Computed values

We ran r2SCAN on As2In3NaTe2 (P-4m2, no. 115) and found that its calculated VBM–CBM gap is 0.57 eV.
We ran PBEsol on ordered GaP0.25As0.75 (R3m, no. 160) and found that its ΔE_f is -0.33 eV per atom.
When ordered Ge3.5Si2.5C (R3m, no. 160) is calculated with HISS, the mean density of states in a window of roughly ±0.4 eV centred on E_F is 0.028 states/eV per atom.
We ran MACE-MPA-0 (machine-learned potential) on ordered In0.75Ga0.25P0.75Sb0.25 (Pmm2, no. 25) and found that its ΔE_f is -0.20 eV per atom.
When Mg2Pd2Y (I4/mmm, no. 139) is calculated with LDA, the mean atomic volume is 19.1 Å³/atom.
We ran r2SCAN on Ba4Au2CuAgAs4 (Imm2) and found that its ΔE_f is -1.01 eV per atom.
When IrNi3Ta2 (R-3m, no. 166) (constrained to the Ta2CoNi3 lattice) is calculated with r2SCAN, the mean density of states in a window of roughly ±0.2 eV centred on E_F is 0.992 states/eV per atom.
When N3RuW2 (R32, no. 155) is calculated with PBEsol, the wavenumber of the lowest-lying optical phonon at the Brillouin zone centre (negative if imaginary) is -167.8 cm^-1.
We ran r2SCAN on AgMgSr4 (P4/mmm, no. 123) and found that its calculated VBM–CBM gap is 0.00 eV.
We ran r2SCAN on AlTaGe (P4/nmm) (on the lattice of MgTaGe) and found that its average nearest-neighbor distance is 2.787 Å and its avg. NN distance at the Al site (9 neighbors) is 2.870 Å.
We ran PBEsol on Ag2Al3Cu2Pt (Cmm2, no. 35) (constrained to the Ir2PtCu2Al3 lattice) and found that its mean density of states in a window of roughly ±0.2 eV centred on E_F is 0.274 states/eV per atom.
When Al3BN2Sb2 (P3m1) is calculated with MACE-MPA-0 (machine-learned potential), the ΔE_f is -0.32 eV per atom.
When monoclinic aluminum orthoniobate (uniaxial strain ∥ [010]: +3%) is calculated with r²SCAN+D3(BJ), the mean high-frequency relative permittivity is 3.930 and the orientationally averaged refractive index in the long-wavelength limit is 1.982.
We ran GW (G0W0 from PBE) on AlCs2F6Na (Fm-3m, no. 225) and found that its calculated lowest direct band-gap energy E_dir is 10.47 eV.
We ran r2SCAN on Cl4OOsTl (C2/m, no. 12) (biaxially strained by +3% in the (100) plane) and found that its mean density of states in a window of roughly ±0.2 eV centred on E_F is 0.516 states/eV per atom.
When ZnB2O4 (C2/c) is calculated with r2SCAN, the directionally averaged hole effective mass (harmonic mean) is 1.590 mₑ.
When CuNPdSr2 (P4/mmm, no. 123) is calculated with LDA, the mean atomic volume is 19.3 Å³/atom.
We ran r²SCAN+rVV10 on HfZr2Pt3Ni3Zn3 (Imm2) and found that its calculated VBM–CBM gap is 0.00 eV.
When delafossite CuLaO2 is calculated with PBEsol, the calculated VBM–CBM gap is 2.38 eV.
When ordered ZrTiSi0.75Ge0.25 (I4mm, no. 107) is calculated with MS1, the mean density of states in a window of roughly ±0.4 eV centred on E_F is 0.789 states/eV per atom.
When GeS3Se3Zr2 (P3m1, no. 156) ((10-10) in-plane biaxial strain of +1.5%, no out-of-plane cell relaxation) is calculated with HISS, the calculated lowest direct band-gap energy E_dir is 1.660 eV.
We ran HISS on Mo2Se2Te4W (P3m1, no. 156) ((0001) in-plane biaxial strain of +2%, no out-of-plane cell relaxation) and found that its calculated VBM–CBM gap is 0.60 eV.
When AsBGa2InP3 (Cm, no. 8) is calculated with PBEsol, the polycrystalline shear modulus in the Voigt-Reuss-Hill approximation is 47.25 GPa, the isotropic Young's modulus in the Voigt–Reuss–Hill (VRH) scheme is 119.4 GPa, the highest zone-center phonon frequency of the computed cell is 618.3 cm^-1, the energy relative to the composition-weighted average of InGa2BAs4 and InGa2BP4 in their Cm forms is 31.89 meV/atom, the Poisson's ratio (Hill) is 0.263 and the H_V (empirical estimate) is 7.135 GPa.
When Mo2PtRh (P4/mmm, no. 123) is calculated with PBEsol, the wavenumber of the lowest-lying optical phonon at the Brillouin zone centre (negative if imaginary) is 111.3 cm^-1, the e-ph resistivity at 300 K (I ∥ ab) is 12.45 μΩ cm, the ρ_c (phonon-limited, 300 K) is 18.08 μΩ cm, the dimensionless electron–phonon coupling λ_el-ph is 0.546 and the mean free path l_e of conduction electrons at 300 K is 7.148 nm.
When Cu3Y2Zn (R-3m, no. 166) (constrained to the Y2Ir3Zn lattice) is calculated with PBEsol, the c-axis resistivity–mean free path product is 10.02 10⁻¹⁶ Ω m².
We ran PET-OMAD-S (machine-learned potential) on GaGeNaSe4 (I-4, no. 82) and found that its ΔE_f is -0.57 eV per atom.
We ran optB88-vdW on antiperovskite InNSc3 (uniaxial strain ∥ [110]: -2.4%) and found that its mean atomic volume is 17.4 Å³/atom. Experiment gives unstrained InNSc3 (Pm-3m) a volume of 17.60 Å³/atom (diffraction).
We ran PBEsol on Al6BGaN8 (F-43m, no. 216) and found that its m_e* is 0.43 mₑ.
When Sc2NiAl (P4/mmm) (on the lattice of Sc2NiIn) is calculated with MACE-MPA-0 (machine-learned potential), the wavenumber of the lowest-lying optical phonon at the Brillouin zone centre (negative if imaginary) is 105.3 cm^-1.
When rocksalt zirconium(III) nitride (uniaxial strain ∥ [111]: -1.5%) is calculated with LDA, the calculated VBM–CBM gap is 0.00 eV. In experiments on unstrained ZrN (NaCl type, Fm-3m), the band gap is 0 eV (a metal, no gap).
We ran HISS on LaNRh2Si2 (I4/mmm, no. 139) (biaxially strained by +1.5% in the (100) plane) and found that its wavenumber of the lowest-lying optical phonon at the Brillouin zone centre (negative if imaginary) is 107.6 cm^-1.
When CdS3Si (R-3, no. 148) (constrained to the ZnSiS3 lattice) is calculated with HSE06+D3, the average nearest-neighbor distance is 2.305 Å and the avg. NN distance at the Cd site (3 neighbors) is 2.497 Å.